ordered Ge$_{0.25}$Si$_{0.75}$O$_2$ (C2), under uniaxial strain of -1.6% in the [010] direction
functional: rigid-ion Morse (force field)
volume: 14.2 A^3/atom

Cd$_4$SSe$_2$Te (Pm), -2% (001) biaxial strain
functional: DFT (PBEsol)
volume: 28.2 A^3/atom

LuPdGe (P6$_3$mc)
functional: AM05
volume: 18.2 A^3/atom

Heusler MnCo$_2$Si
functional: DFT-LDA
volume: 10.5 A^3/atom
experimental value: volume = 11.09 Å³/atom (diffraction)

LiBPbO$_4$ (I$\bar{4}$)
functional: SevenNet-l3i5+D3(BJ) (machine-learned potential)
volume: 11.8 A^3/atom

ordered Sn$_{0.4}$Si$_{0.6}$O$_2$ (C2)
functional: r2SCAN meta-GGA
volume: 26.0 A^3/atom

Mg2Cd6S3Se5 (Cm), -2% biaxial strain in the (001) plane
functional: MACE-MPA-0 (machine-learned potential)
volume: 27.5 A^3/atom

Ti$_8$Mo$_4$CN$_3$ (P$\bar{3}$m1)
functional: DFT (PBEsol)
volume: 12.9 A^3/atom

normal spinel MgAl$_2$O$_4$
functional: DFT (PBEsol)
volume: 9.5 A^3/atom
experimental value: volume = 9.45 Å³/atom (diffraction)

HfZrTa$_2$O$_8$ (Pm), under uniaxial strain of -1.5% in the [100] direction
functional: PET-MAD-S 1.6 (machine-learned potential)
volume: 11.1 A^3/atom

Cr$_2$MoO$_9$ (P4/mmm)
functional: PET-OMat-S (machine-learned potential)
volume: 13.2 A^3/atom

spinel CdIn2O4 (Fd-3m)
functional: DFT (PBEsol)
volume: 13.9 A^3/atom
experimental value: volume = 13.75 Å³/atom (diffraction)

SnO$_2$ (P3$_2$21)
functional: DFT (PBEsol)
volume: 16.7 A^3/atom
experimental value: SnO2 (P42/mnm): volume = 11.92 Å³/atom (diffraction)

VCo$_2$NiSi$_2$ (Pmc2$_1$)
functional: SevenNet-0 (machine-learned potential)
volume: 11.7 A^3/atom

HfRe$_2$ (P6$_3$/mmc)
functional: DFT (PBE)
volume: 17.3 A^3/atom

GeBi$_2$Se$_2$Te$_2$ (I$\bar{4}$m2)
functional: DFT (PBE)
volume: 31.8 A^3/atom

Mg$_3$Zn$_2$CdTe$_6$ (P31m)
functional: r2SCAN+D4
volume: 31.8 A^3/atom

Na5LiSe6 (P-62m), -0.8% uniaxial strain along [001]
functional: PET-MAD-S 1.6 (machine-learned potential)
volume: 24.9 A^3/atom

GeY2O4 (I4/mmm)
functional: DFT (PBEsol)
volume: 13.1 A^3/atom

CsLiTe2 (P63/mmc), at 1.5 GPa
functional: r2SCAN meta-GGA
volume: 37.5 A^3/atom

ordered Ge$_{0.5}$Si$_{0.5}$C (P3m1)
functional: PET-OMat-S+D3(BJ) (machine-learned potential)
volume: 11.1 A^3/atom

RbNbF3 (Pm-3m)
functional: DFT (PBE)
volume: 16.5 A^3/atom

TiNbC$_2$ (Imma)
functional: DFT (PBEsol)
volume: 10.5 A^3/atom

TaVNb$_2$O$_{10}$ (Cm), at a pressure of 2.5 GPa
functional: r2SCAN meta-GGA
volume: 12.9 A^3/atom

KLaMg$_2$O$_4$ (P4/mmm), +1.5% (001) biaxial strain
functional: DFT (PBEsol)
volume: 14.9 A^3/atom

GaSb (Pa$\bar{3}$)
functional: rev-vdW-DF2
volume: 26.8 A^3/atom

CdSc2S4 (Fd-3m)
functional: DFT-LDA
volume: 21.2 A^3/atom

α-cristobalite SiO$_2$
functional: CHGNet 0.3.0 (machine-learned potential)
volume: 15.5 A^3/atom
experimental value: volume = 14.11 Å³/atom (10 K, diffraction)

wurtzite InAs (P63mc)
functional: DFT-LDA
volume: 27.2 A^3/atom
experimental value: InAs (F-43m): volume = 27.79 Å³/atom (diffraction)

ordered GeSe$_{0.8}$Te$_{0.2}$ (C2/m), at a pressure of 0.5 GPa
functional: DFT (PBEsol)
volume: 22.2 A^3/atom

Pb$_2$Si (Imm2), under uniaxial strain of -1.5% in the [100] direction
functional: LAK
volume: 36.2 A^3/atom

ε-Ti$_2$N
functional: GFN1-xTB (tight binding)
volume: 12.3 A^3/atom
experimental value: volume = 12.37 Å³/atom (diffraction)